Calculated properties

compound, space group, system, functional, result, experiment
rhombohedral BN, -, uniaxial [112̄0] strain of -2%, DD-RSH-CAM, computed direct band gap 7.342 eV, "BN (hexagonal (layered), P63/mmc): smallest direct gap = 6.42 eV (film, 300 K, photocurrent excitation spectroscopy)"
Cs₂Al₂P₂S, "C2/m, No. 12", +2% isotropic strain within the (001) plane, PET-OMat-S (machine-learned potential), E(ε) − E(0) 4.791 meV/atom; avg. in-plane stress (+ = tension) 1.296 GPa, -
LiSr₂AuO₄, "P4/mmm, No. 123", -, HSE06, computed direct band gap 2.930 eV, -
Mg3RhAg2, P4/mmm, -, PBEsol, formation energy from the elements -0.32 eV/atom, -
Hf₃ZrCN₃, "Immm, No. 71", -, r2SCAN, N(E) within ~0.2 eV of EF 0.248 states/eV per atom, -
MgBeAsH, "P3m1, No. 156", -, PBEsol, computed band gap 0.00 eV, -
Sr₃Zn₂P₄, "C2/m, No. 12", -, r2SCAN, average distance from the Sr site to its 12 nearest neighbors 3.296 Å, -
Ag₅Cu, "P4/mmm, No. 123", -, r2SCAN, ρλ along the c-axis 9.362 10⁻¹⁶ Ω m², -